silver (Ag) was studied in PBEsol (remark: doubtful: the k-mesh, or the interpolation on it, may be too coarse), where its average DOS within approximately ±0.4 eV of the Fermi level equals 0.301 states/eV per atom.
Within PET-OMAD-S (machine-learned potential), rock-salt SnTe (space group Fm-3m) is found to have a G_VRH of 21.67 GPa, a Hill Young's modulus EH of 55.76 GPa, an elastic stiffness coefficient c11 of 123.2 GPa, an elastic stiffness coefficient c12 of 3.69 GPa, an elastic stiffness coefficient c44 of 9.21 GPa and a Poisson's ratio (Voigt–Reuss–Hill average) of 0.286. As measured, it has a shear modulus of 20.8 GPa (isotropic average of measured elastic constants), a Young's modulus of 51.2 GPa (ultrasonic pulse echo), a C11 of 109.3 GPa (298 K), a C12 of 7.5 GPa (298 K), a C44 of 9.7 GPa (single crystal) and a Poisson's ratio of 0.3 (ultrasonic pulse echo).